Simulation summary

Compound  Space group  Case  Theory  Remark  Result  measured
rhombohedral Si2CGe(11-20) surface  R3m  6.9 Å thick layer  PBEsol  doubtful: it includes the strain energy of another functional's geometry  surface energy 0.74 J/m²  -
D019 InTi3(0001) surface  -  9.5 Å thick layer  PBEsol  -  work function 4.33 eV  -
trigonal InScN2  P3m1  -  PBE  doubtful  hole mass (harmonic mean over directions) 0.553 m_e  -
B20 RhGe  P213  (001) surface, 9.7 Å film  PBEsol  -  density of states within about 0.2 eV of the Fermi level 0.547 states/eV per atom  -
orthorhombic Zr3HfO8  Amm2  neutral Zr vacancy (V_Zr) (site 2 of 2), 24-atom simulation cell  LDA  -  net spin moment of the cell 4 μB; largest spin moment on one atom 0.605 μB  -
NaLiGa8  C2/m  neutral Ga vacancy (site 4 of 4), 30-atom cell, from the pure elements  PBE  doubtful: it includes the strain energy of another functional's geometry  formation energy 0.46 eV  -
tetragonal MnLiAs(100) surface  P4/nmm  5.7 Å thick layer  PBEsol  not the ground state  mean distance to the nearest neighbour 2.407 Å; distance between the film's outermost nuclei 4.322 Å; shortest distance between two atoms 2.300 Å  -
RuCo2  P-3m1  (0001) surface, 12.5 Å film  LDA  -  density of states within about 0.2 eV of the Fermi level 1.691 states/eV per atom; spin polarisation near the Fermi level -23.67 %; largest spin moment on one atom 1.447 μB  -
trigonal NiPtFe  P3m1  -  EAM (force field)  -  elastic constant C44 44.55 GPa; Poisson's ratio (Hill average) 0.372; longitudinal speed of sound in a polycrystal 4.067 km/s; transverse speed of sound in a polycrystal 1.836 km/s; elastic Debye temperature 268.2 K  -
trigonal W4Se7Te  P3m1  neutral Te self-interstitial (Te_i), 36-atom simulation cell  LDA  -  theoretical widest gap near the Fermi level 0.421 eV; theoretical gap between filled and empty levels 0.421 eV  -
orthorhombic Ge3Si7  Imm2  -  r2SCAN  -  volume 20.8 Å³ per atom  -
monoclinic GeSi2N4  P2_1/m  C substituting for N (C_N) (site 1 of 4), 1 out of 16  PBE  -  net spin moment of the cell 1 μB; largest spin moment on one atom 0.233 μB  -
fluorite-type lutetium dihydride  -  neutral H vacancy (V_H), 24-atom supercell, Lu-rich conditions  LDA  doubtful: it includes the strain energy of another functional's geometry  formation energy 0.35 eV  -
3R-molybdenum(IV) sulfide  -  two-dimensional crystal, number of layers: 2  LDA  doubtful  ionization potential 5.54 eV  MoS2 (2H monolayer, P63/mmc): ionisation energy = 6.02 eV (monolayer, UPS)
RuB2  Pmmn  Co substituting for Ru, 1 in 8  SevenNet-0 (machine-learned potential)  -  substitution energy 0.16 eV  -
monoclinic InCu2ScO4(010) surface  C2/m  4.8 Å thick layer  LDA  -  ionization potential 4.65 eV  -